Calculated properties

rhombohedral rubidium lanthanum oxide RbLaO2 (R-3m, no. 166) by PET-OMAD-S (machine-learned potential) → volume per atom 19 Å^3/atom [experiment: volume = 19.82 Å³/atom (diffraction)]
CaF2-type PtGa2, -1% (110) biaxial strain by DFT-PBE → volume per atom 18 Å^3/atom [experiment: unstrained PtGa2 (Fm-3m): volume = 17.21 Å³/atom (diffraction)]
B2 MgY (Pm-3m) by DFT-r2SCAN → volume per atom 28 Å^3/atom [experiment: volume = 27.65 Å³/atom (diffraction)]
ZrSiC2 (R3m), at 20 GPa by DFT-r2SCAN → volume per atom 12 Å^3/atom
L21 HfCu2Al by DFT (LDA) → volume per atom 14 Å^3/atom
layered lithium cobalt oxide (R-3m, no. 166) by DFT-PBE → volume per atom 8 Å^3/atom [experiment: volume = 8.04 Å³/atom (298 K, diffraction)]
Y2B (R-3m) by DFT-r2SCAN → volume per atom 27 Å^3/atom
NaI (Fm-3m) by PET-OMAD-S (machine-learned potential) → volume per atom 33 Å^3/atom [experiment: volume = 33.90 Å³/atom (diffraction)]
NaPb3 (Pm-3m) by DFT-PBEsol → volume per atom 29 Å^3/atom [experiment: volume = 28.93 Å³/atom (diffraction)]
tetragonal intermetallic IrRhAl2 (P4/mmm, no. 123) by DFT-r2SCAN → volume per atom 13 Å^3/atom
tetragonal sodium aluminum silicide NaAlSi (P4/nmm, no. 129) by PBE+D3(BJ) → volume per atom 20 Å^3/atom [experiment: volume = 21.03 Å³/atom (diffraction)]
tetragonal intermetallic Ag2CuIn (I-4m2, no. 119) by DFT-PBE → volume per atom 17 Å^3/atom